Simulation summary

formula	space group	system	expt.	method	remark	result
cubic Cu4 La1 Zn1	F-43m, #216	-	-	hybrid DFT (HSE06)	-	Poisson's ratio (Hill average) 0.337; longitudinal speed of sound in a polycrystal 4.051 km/s; transverse speed of sound in a polycrystal 2.007 km/s; elastic Debye temperature 264.8 K
tetragonal Br1 O1 P1	P4/nmm, #129	-	-	DD-RSH-CAM	-	calculated smallest direct gap 2.210 eV
tetragonal Hg3 Mg1 Se4	I-42m, #121	-	-	DFT (r2SCAN)	-	electron effective mass 0.04 m_e
tetragonal Ag1 In2 P1 Se2	I-4m2, #119	+1% (001) biaxial strain	-	hybrid DFT (HSE06)	-	strain normal to the (001) plane -1.252 %
monoclinic Ge2 S1 Sn2 Te3	Pm, #6	-	-	r2SCAN+rVV10	-	mean distance from Te to its 3 nearest neighbours 2.826 Å
orthorhombic C1 Ge3 Si2	Imm2, #44	strained +2.25% in shear between [010] and [100]	-	SCAN+rVV10	-	density of states within about 0.2 eV of the Fermi level 0.027 states/eV per atom; energy relative to the unstrained cell 1.683 meV/atom; shear stress 1.333 GPa
tetragonal Bi1 I2 O2 Y1	P4mm, #99	+1% (001) biaxial strain	-	LDA (VWN)	-	calculated smallest direct gap 1.995 eV
hexagonal Al1 Cu1 La1	P-62m, #189	-	-	DFT (PBEsol)	-	volume 20.5 Å³/atom
orthorhombic As3 Ga3 In1 P1	Amm2, #38	-	-	hybrid DFT (HSE06)	doubtful: it includes the strain energy of another functional's geometry	formation energy -0.40 eV/atom
hexagonal boron nitride	-	-	BN (hexagonal (h-BN), P63/mmc): smallest direct gap = 6.45 eV (film, doped, 300 K, photocurrent excitation spectroscopy)	hybrid DFT (HSE06)	-	calculated smallest direct gap 6.016 eV
cubic sodium auride	Fm-3m, #225	-	-	DFT (PBEsol)	-	volume 25.4 Å³/atom
hexagonal Rh3 W1	P63/mmc, #194	-	volume = 14.00 Å³/atom (diffraction)	HISS	-	volume 13.7 Å³/atom
tetragonal silver aluminium diselenide	P-4m2, #115	+0.75% (001) biaxial strain	unstrained AgAlSe2 (chalcopyrite, I-42d): band gap = 2.55 eV	WC	-	calculated band gap 0.63 eV
trigonal Cd1 Hg2 Te6 Zn3	P3m1, #156	-	-	DFT (PBEsol)	-	bulk modulus 45 GPa
trigonal S2 Se4 Sn3	P3m1, #156	+1% [0001] uniaxial strain, lateral dimensions fixed	-	DD-RSH-CAM	-	calculated smallest direct gap 1.893 eV
Ti3AlC2N2	P3m1	-	-	DFT (PBEsol)	-	volume 11.1 Å³/atom